{"compound": "Na2Co12Si7 (sodium cobalt silicide)", "space_group": "P-6", "method": "r²SCAN", "G-modulus [GPa]": 75, "modulus of elasticity [GPa]": 194}
{"compound": "GdNbO4 (gadolinium orthoniobate)", "space_group": "C2/c", "method": "HSE", "calculated direct gap E_g^dir [eV]": 5.38, "calculated SOC-corrected band gap [eV]": 5.24, "expt.": "band gap = 4.93 eV (monoclinic fergusonite, powder, UV-vis diffuse reflectance), optical gap = 4.93 eV (from a fit that allows for excitons, at an unstated temperature, by diffuse reflectance, on a powder)"}
{"compound": "Ti2SnO6 (titanium tin oxide)", "space_group": "Pnnm", "method": "r2SCANh", "net magnetization [μ_B/atom]": 0.00}
{"compound": "Pr2O2Se (praseodymium oxyselenide)", "space_group": "P-3m1", "method": "r²SCAN", "a-axis lattice thermal conductivity at 300 K (r2SCAN, phonon BTE) [W m⁻¹ K⁻¹]": 14.80, "b-axis κ_l at T = 300 K obtained by solving the BTE with the r²SCAN functional [W m⁻¹ K⁻¹]": 14.80, "phonon thermal conductivity along the c axis at 300 K from r2SCAN Boltzmann transport calculations [W m⁻¹ K⁻¹]": 10.17, "phonon mean free path at which the normalized cumulative κ_L reaches 0.5 (BTE with r2SCAN, T = 300 K) [nm]": 48.6, "average lattice thermal conductivity κ_L at 300 K without isotope scattering (Boltzmann transport equation, r2SCAN) [W m⁻¹ K⁻¹]": 13.54, "relative weight of four-phonon processes in the scattering of heat-conducting phonons at 300 K (r2SCAN Boltzmann transport) [%]": 5.4}
{"compound": "titanium nickelide austenite", "method": "r²SCAN", "G-modulus [GPa]": 35, "modulus of elasticity [GPa]": 97, "expt.": "Young's modulus = 83 GPa (austenite, approximate value); TiNi (phase not stated): shear modulus = 27 GPa (parent (austenite) phase)"}
{"compound": "LuTa3O9 (lutetium tantalum oxide)", "space_group": "P2_1/m", "method": "r2SCAN+rVV10", "net magnetization [μ_B/atom]": 0.00}
{"compound": "beta-lithium metatitanate", "space_group": "C2/c", "system": "temperature: 300", "method": "Boltzmann equation in the hybrid HSE06", "average κ_L at 300 K (HSE06, BTE) [W m⁻¹ K⁻¹]": 2.72, "phonon thermal conductivity κ_ph in the direction where it is lowest, from the Boltzmann equation with HSE06 at 300 K [W m⁻¹ K⁻¹]": 2.04, "ratio of maximum to minimum directional lattice thermal conductivity at 300 K from the Boltzmann transport equation with HSE06": 1.56, "mode-averaged relative phonon linewidth ⟨Γ/ω⟩ (HSE06 + BTE, 300 K) [%]": 7.83, "expt.": "thermal conductivity = 3 W/(m K) (polycrystal, 300 K, laser flash diffusivity and heat capacity)"}
{"compound": "intermetallic RbAu4Pb4", "space_group": "P4_2/nmc", "method": "r2SCAN+rVV10", "ρ [g/cm³]": 11.30, "E_compound − E_competing phases [meV/atom]": 18, "cohesion energy [eV/atom]": 3.28, "DOS at E_F [per eV per atom]": 0.34}
{"compound": "Ca2HfO4 (calcium hafnium oxide)", "space_group": "P4_2/ncm", "method": "r²SCAN", "net magnetization [μ_B/atom]": 0.00}
{"compound": "CsMgNbO4 (cesium magnesium niobium oxide)", "space_group": "F-43m", "method": "r²SCAN", "compression modulus [GPa]": 64}
{"compound": "PtTi3N2 (platinum titanium nitride)", "space_group": "P6_3/mmc", "method": "r²SCAN", "enthalpy of formation [eV/atom]": -1.58}
{"compound": "beta-lutetium orthoborate", "method": "r2SCANh", "enthalpy of formation [eV/atom]": -3.35}
{"compound": "Y2PdGe (yttrium palladium germanide)", "space_group": "Amm2", "system": "spin-orbit: if heavy", "method": "phonons alone in r2SCAN, at 300 K", "r2SCAN electron-phonon resistivity at 300 K, SOC-corrected where applicable [μΩ-cm]": 41.06, "r2SCAN electron mean free path at 300 K, including any spin-orbit correction [nm]": 6.7}
{"compound": "B2K3O6Y(210) slab", "space_group": "Pnnm", "method": "r²SCAN", "specific surface energy [J m-2]": 0.78}
{"compound": "KLi2P (potassium lithium phosphide)", "space_group": "Pmmn", "system": "temperature: 300", "method": "GGA-PBEsol", "largest principal value of the PBEsol BTE lattice thermal conductivity tensor at 300 K [W m⁻¹ K⁻¹]": 4.21, "κ_l,avg (300 K, isotopically pure, BTE, PBEsol) [W m⁻¹ K⁻¹]": 2.77, "four-phonon scattering fraction for heat-carrying phonons at 300 K (BTE, PBEsol) [%]": 12.0, "thermal-conductivity-weighted median phonon mean free path Λ_50 at 300 K (Boltzmann transport, PBEsol) [nm]": 8.1, "κ_L along a at 300 K (PBEsol, phonon BTE) [W m⁻¹ K⁻¹]": 4.21, "BTE-calculated LTC parallel to the b axis at 300 K using the PBEsol functional [W m⁻¹ K⁻¹]": 2.42}
{"compound": "ordered Zr0.75Ti0.25N", "space_group": "Pm-3m", "method": "r²SCAN", "square root of the Fermi-surface average of v_F² [10⁵ m/s]": 6.33, "plasma frequency ω_p along a [eV]": 5.95, "plasma energy along the b direction [eV]": 5.95, "intraband plasma frequency for c-axis polarisation [eV]": 5.95}
{"compound": "WC-type molybdenum monocarbide", "method": "r²SCAN", "line resistivity at 8 nm linewidth and 300 K (square cross-section, r2SCAN) [μΩ-cm]": 22.5}
{"compound": "ilmenite sodium metaantimonate", "method": "r²SCAN", "compression modulus [GPa]": 85}
{"compound": "BaRu4Sb12", "space_group": "Im-3", "method": "r2SCAN, from the Fermi surface", "mean plasma energy ħω_p [eV]": 1.55}
{"compound": "LaMg2Bi2", "space_group": "P-3m1", "method": "r²SCAN", "net magnetization [μ_B/atom]": 0.00}
{"compound": "Ti2Si", "space_group": "I4/mcm", "method": "r2SCAN, Reuss's bound at 300 K", "bulk modulus in the Reuss approximation at T = 300 K from the r2SCAN meta-GGA [GPa]": 143.9}
{"compound": "Heusler FeGaNi2", "method": "r²SCAN", "average volume per atom [Å3/atom]": 11.6}
{"compound": "intermetallic MnFe3Al4", "space_group": "P4/mmm", "system": "double counting: fixed, bands: r2scan, kelvin: 600", "method": "r2SCAN+DMFT at 600 K with a fixed double counting", "change in resistivity ρ on lowering the assumed scattering rate from Γ to Γ/10 [%]": 43, "DMFT power factor in the paramagnetic state at 600 K [μW/(cm K²)]": 0.5, "κ_e(600 K) from paramagnetic DMFT [W m⁻¹ K⁻¹]": 26.5}
{"compound": "NbVP (niobium vanadium phosphide)", "space_group": "Pnma", "system": "(112) surface", "method": "r²SCAN", "work function [eV]": 4.16}